In experiments on Ga2O3 (C2/m), the volume is 10.44 Å³/atom (273 K, diffraction). DFT (PBE) predicts that corundum-type Ga2O3 has an atomic volume of 10.1 Å³/atom.